DFT results

| formula | symmetry | functional | ΔHf [eV per atom] | expt. |
|---|---|---|---|---|
| ilmenite-type LiTaO3 | R-3 | PBE | -2.7 | LiTaO3 (rhombohedral, R3c): formation enthalpy = -1416 kJ/mol (powder, 298 K, oxide melt solution calorimetry with thermochemical cycle) |